Calculated properties

Co8Ni12Al3B6 (Fm-3m); DFT (PBEsol); net magnetic moment: 0.00 μB per atom
Li2PdF6 (P4_2/mnm); r2SCAN+rVV10; net magnetic moment: 0.00 μB per atom
ordered Zr0.5Ti0.5B2 (Immm); r2SCAN meta-GGA; density: 5.33 g/cm³; energy above competing phases: 49 meV/atom; cohesive energy: 6.90 eV/atom; states at Fermi level: 0.11 per eV per atom
CsAg2PO4 (I-42m); HSE06 hybrid DFT; calculated band gap: 2.96 eV
PdTeSe (P3m1); r2SCAN+rVV10; volume: 22.0 Å³ per atom
YSI (Pmmn); r2SCAN+rVV10; density: 4.03 g/cm³; energy above competing phases: -9 meV/atom; cohesive energy: 5.04 eV/atom [experiment: YSI (hexagonal): density = 4.03 g/cm³ (X-ray density)]
Tl4TbTe5 (R-3m); r2SCAN+rVV10; formation energy: -0.60 eV per atom
SnNbS3 (P21/c); r2SCAN meta-GGA; formation energy: -0.87 eV per atom
Co3Sn2Ge (P6/mmm); r2SCAN meta-GGA; density: 8.29 g/cm³; energy above competing phases: 121 meV/atom; cohesive energy: 4.01 eV/atom; states at Fermi level: 0.46 per eV per atom
hexagonal Laves phase ZrOs2; r2SCAN meta-GGA; shear modulus: 97 GPa; Young's modulus: 261 GPa
perovskite CaMnO3 (Pnma); r2SCAN+U; density: 4.61 g/cm³; energy above competing phases: 12 meV/atom
Ti4Co5Si2As2 (Cmm2); r2SCAN meta-GGA; calculated band gap: 0.00 eV
LaMgRh (P-62m); DFT (PBE); formation energy: -0.59 eV per atom
ZnBe2MoN4 (Pc); r2SCAN meta-GGA; net magnetic moment: 0.00 μB per atom
SrAl2O(BO3)2 (R32); HSE06 hybrid DFT; calculated band gap: 6.42 eV
L12 TiRh3; DFT (PBE); volume: 14.2 Å³ per atom [experiment: volume = 13.96 Å³/atom (diffraction)]
CuFeO(PO4) (Pnma); r2SCANh; net magnetic moment: 0.00 μB per atom
EuCrO2 (P4/mmm); HSE06 hybrid DFT; formation energy: -2.41 eV per atom
Ca2FeCdSn2 (P4/nmm); r2SCAN meta-GGA; net magnetic moment: 0.00 μB per atom
MnPdAs (P-62m); DFT (PBE); density: 8.20 g/cm³; energy above competing phases: 76 meV/atom; cohesive energy: 3.75 eV/atom; states at Fermi level: 0.47 per eV per atom
GdBO3 (P21/c); r2SCAN+rVV10; formation energy: -3.33 eV per atom
RbY2CuSe4 (Cmcm); r2SCAN meta-GGA; volume: 26.4 Å³ per atom
CeB2S (P4/mmm); DFT (PBE); bulk modulus: 69 GPa
CoO (P-3m1); r2SCAN+U; formation energy: -1.18 eV per atom [experiment: CoO (Fm-3m): formation enthalpy = -237.9 kJ/mol]
RbCrO2 (R-3m); HSE06 hybrid DFT; calculated band gap: 4.21 eV
Hf2W2SiH5 (P4/nmm), compare: mixture; DFT-LDA; volume in LDA: 9.51 Å³ per atom; formation energy in LDA: -0.468 eV per atom
BaFe2Se4 (I4/m); r2SCAN meta-GGA; density: 5.14 g/cm³; energy above competing phases: -80 meV/atom; cohesive energy: 4.09 eV/atom
Li2FeH4 (I4/mmm); r2SCAN meta-GGA; density: 2.45 g/cm³; energy above competing phases: 61 meV/atom; cohesive energy: 2.71 eV/atom
Li5GaO4 (Pbca); HSE06 hybrid DFT; net magnetic moment: 0.00 μB per atom
Li2SnSiSe4 (I-42m); r2SCAN+rVV10; formation energy: -0.84 eV per atom
Be2AlB6 (Immm); r2SCAN+rVV10; formation energy: 0.33 eV per atom
Ca2Co3O7 (C2/m); r2SCAN meta-GGA; formation energy: -1.87 eV per atom